Nd2GeB2O8 (Pbcn): calculated and measured properties

Volume: measured: 11.18 Å³/atom (293 K, diffraction) | calculated: r2SCAN 11.27 Å³/atom